Simulation summary

Mn6IrPt [P-6m2], +1% biaxial strain in the (0001) plane; PET-OMat-S (machine-learned potential); strain energy: 2.659 meV atom⁻¹; mean in-plane stress σ_∥ (positive = tensile): 3.491 GPa
AgCd2CCl [P4/mmm], +2.25% shear deformation between [100] and [001]; PBE; strain energy: 0.509 meV atom⁻¹; τ: 0.385 GPa
Ca2LaMn4O8 [Amm2]; r²SCAN; magnetization M: 0.57 Bohr magnetons per atom
Ba2VNbO6 [P4/mmm]; r²SCAN; density of states within about 0.2 eV of the Fermi energy: 0.238 states/eV per atom; spin polarization around the Fermi energy: 84.81 %
BaGeCO [P3m1]; AM05; density of states within about 0.2 eV of the Fermi energy: 0.893 states/eV per atom; average Fermi velocity: 2.267 10⁵ m/s
Mg2Zn2SSe3 [P3m1], under biaxial strain of +0.5% in the (0001) plane; PBEsol (remark: without LO-TO splitting); highest Γ-point phonon frequency: 335 1/cm
TaReSe3Te [P3m1], under 3 GPa; PBE+D3(BJ); density of states within about 0.2 eV of the Fermi energy: 0.818 states/eV per atom; spin polarization around the Fermi energy: 8.08 %
LiAg [Pm-3m], on the lattice of MgAg; PBEsol; mean distance to the closest neighbouring atom: 2.843 Å; average Li-site bond length (8 nearest neighbors): 2.843 Å
tausonite (SrTiO3), under biaxial strain of +1.6% in the (001) plane; GW (G0W0@PBE); calculated lowest direct band-gap energy E_dir: 3.466 eV; vs lab value: unstrained SrTiO3 (perovskite, Pm-3m): smallest direct gap = 3.75 eV (ellipsometry)
TiMoCoNi [F-43m]; PET-OMat-S (machine-learned potential); G_H: 64.44 GPa; Hill Young's modulus E_H: 173.6 GPa; elastic stiffness c11: 245.1 GPa; elastic stiffness c12: 160.6 GPa; elastic stiffness c44: 85.51 GPa; VRH Poisson's ratio: 0.347
Ni2AuSn [P4/mmm], (001) biaxial strain, ε_∥ = +3.6%, ε_⊥ = 0; PBE; density of states within about 0.2 eV of the Fermi energy: 0.650 states/eV per atom; average Fermi velocity: 3.494 10⁵ m/s; strain energy: 33.03 meV atom⁻¹; mean in-plane stress σ_∥ (positive = tensile): 8.851 GPa
BiInTa2Se8 [P2]; optB88-vdW; formation energy: -0.57 eV atom⁻¹
KLaSn2Te6 [P4/mmm]; revPBE (remark: doubtful: it includes the strain energy of another functional's geometry); formation energy: -0.53 eV atom⁻¹
GaAlBN3 [P3m1], under 10 GPa; PBEsol; reciprocal of the direction-averaged inverse hole effective mass: 0.584 mₑ
K2NaBiF6 [P4/mmm], under 1.5 GPa; PBEsol; atomic volume: 18.0 A^3/atom
Cd2ZnS2Se [P3m1], +3.6% [11-20] uniaxial strain; RPBE; atomic volume: 26.4 A^3/atom
Hf2TiN2O [I4/mmm], under 4 GPa; PBEsol; atomic volume: 10.6 A^3/atom
HgZnS2 [Cm], under biaxial strain of +1.5% in the (010) plane; PBEsol+D3(BJ); strain energy: 2.796 meV atom⁻¹; mean in-plane stress σ_∥ (positive = tensile): 1.412 GPa
RbKCa2F6 [Fm-3m]; WC (remark: doubtful); reciprocal of the direction-averaged inverse hole effective mass: 3.542 mₑ
CoNi3 [Cmmm]; MACE-MPA-0 (machine-learned potential); formation energy: 0.01 eV atom⁻¹
monoclinic NbTe2; PBE+D3(BJ); density: 7.698 g/cm³; mean distance to the closest neighbouring atom: 2.740 Å; unit-cell edge length a: 14.39 Å; lattice parameter b: 3.607 Å; c-axis length: 9.201 Å; β angle of the conventional unit cell: 109.4 degrees; vs lab value: density = 7.62 g/cm³, a = 19.39, b = 3.64, c = 9.38 Å (powder, X-ray diffraction, on the paper's own axes)
AgInSeS [I2_12_12_1]; PBE; formation energy: -0.43 eV atom⁻¹
ZnCd3O4 [I4mm]; rVV10; density of states within about 0.2 eV of the Fermi energy: 0.111 states/eV per atom
W [I4/mmm]; PBEsol; density of states within about 0.4 eV of the Fermi energy: 0.727 states/eV per atom; highest phonon frequency at q = 0 for the cell used in the calculation: 231.0 1/cm
Ta3CN2 [P6_3/mmc]; PBEsol; formation energy: -0.86 eV atom⁻¹
RuCo2NiSi8 [R3m]; PBE; atomic volume: 13.5 A^3/atom
CuZnO2 [C2/m]; PBEsol; atomic volume: 9.5 A^3/atom
Cd3Hg3S5Se [P3m1], under biaxial strain of -1% in the (0001) plane; PET-OMAD-S (machine-learned potential); atomic volume: 25.3 A^3/atom
ZnSnSb2 [I-42d]; r²SCAN; atomic volume: 31.6 A^3/atom
NaZnP [P4/nmm], -3% uniaxial strain along [001]; PBE+D3; atomic volume: 18.0 A^3/atom
NaCsGeCl6 [F-43m], under biaxial strain of +0.8% in the (110) plane; PBEsol; atomic volume: 29.6 A^3/atom
SiGe [Cm]; PET-OMAD-S (machine-learned potential); formation energy: 0.01 eV atom⁻¹